Simulation summary

KBaP in F4̄3m by DFT (PBEsol) -> volume per atom 35.8 A^3/atom
KRbCu₂C₄ in P4/mmm, 1 + 1 superlattice by DFT (r2SCAN) -> ΔH_f 0.18 eV/atom
Pd₂NiPtSi₂ in P4̄m2, 1 + 1 superlattice by r²SCAN+rVV10 -> DOS near E_F (about ±0.4 eV) 0.189 states/eV per atom
AlGaSSe₂ in Imm2, 1 + 1 superlattice by DFT (r2SCAN) -> photon energy at which the absorption coefficient reaches 10 μm⁻¹ 3.781 eV, R(589 nm) 17.69 %, index of refraction at 589 nm 2.452, extinction coefficient κ (λ = 589 nm) 0.000, index of refraction at 193 nm 2.371, extinction coefficient κ (λ = 193 nm) 1.855
AgAuCu₂Co₂Sn₂ in Pmmm, 2 + 2 superlattice by DFT (r2SCAN) -> computed E_gap 0.00 eV
ScNi4Au in F-43m by MS2 (remark: doubtful: it includes the strain energy of another functional's geometry) -> ΔH_f -0.38 eV/atom
NiAuCuIn in P4₂/mmc by MACE-MPA-0 (machine-learned potential) -> elastic stiffness constant C44 71.85 GPa, Poisson's ratio (Voigt–Reuss–Hill average) 0.401, longitudinal wave velocity of the polycrystalline aggregate 3.784 km/s, transverse acoustic velocity v_T in polycrystalline form 1.542 km/s, Debye temperature Θ_D from the average sound velocity 209.4 K
TiGeO₄ in P2₁, 2 + 2 superlattice by DFT (r2SCAN) (remark: doubtful) -> unit cell dimension a 5.585 Å, unit-cell parameter c 7.416 Å
La₂Ni₄InPb in Pmm2, 1 + 1 superlattice by DFT (PBEsol) -> volume per atom 19.2 A^3/atom
NaCuMnTeSe in P3m1, 3 + 3 superlattice by BEEF-vdW (remark: doubtful: the gap is so narrow that the bands may be crossed or inverted) -> computed E_gap 0.13 eV
Pd2AlSn in Pmc21, 1 + 1 superlattice by optB88-vdW -> DOS near E_F (about ±0.4 eV) 0.281 states/eV per atom
Ca4CdPb2 in R-3m by DFT (PBEsol) -> volume per atom 31.2 A^3/atom
Hf₂CrZn in P4/mmm by DFT (r2SCAN) -> unit cell dimension a 3.259 Å, unit-cell parameter c 6.481 Å, D_calc 11.45 g/cm³, mean nearest-neighbour (NN) spacing 2.786 Å, average nearest-neighbor distance around Zn (CN = 14) 3.042 Å
MnFePt₂Ni₄ in P4̄m2, 1 + 1 superlattice by DFT (r2SCAN) -> net magnetization 1.31 μB per atom
CrMoB in P4/mbm, 1 + 1 superlattice by r²SCAN+rVV10 -> DOS near E_F (about ±0.4 eV) 0.691 states/eV per atom
Y2Co3Ru3Ni4 in P6/mmm, 2 + 2 superlattice by DFT (PBEsol) -> volume per atom 14.1 A^3/atom
NaScS₂ in P3m1 by MACE-MPA-0 (machine-learned potential) -> ΔH_f -1.74 eV/atom
Rb₂Al₂AsP in P2/m, 1 + 1 superlattice by hybrid DFT (HSE06) -> electron effective mass m* 0.41 m0
VFe₂Ni₂ in C2/m by DFT (r2SCAN) (remark: not the ground state; doubtful) -> computed E_gap 0.00 eV
BaSrNi₂Zn₂Ge₄ in C222 by DFT (PBEsol) -> ΔH_f -0.43 eV/atom
tetragonal scheelite BVO by DFT (PBEsol) -> computed E_gap 1.99 eV
PbZr₃ in I4/mmm by PET-MAD-S 1.6 (machine-learned potential) -> volume per atom 22.9 A^3/atom
Heusler Co₂FeGa by hybrid DFT (HSE06) -> computed E_gap 0.00 eV; vs measured: band gap = 0 eV (metallic, no gap)
MgZnSbN₃ in Cm, 2 + 2 superlattice by hybrid DFT (HSE06) -> D_calc 5.304 g/cm³, mean nearest-neighbour (NN) spacing 1.996 Å, unit cell dimension a 5.828 Å, cell length b 10.14 Å, unit-cell parameter c 10.75 Å, ∠(a, c) of the conventional cell 90.09 degrees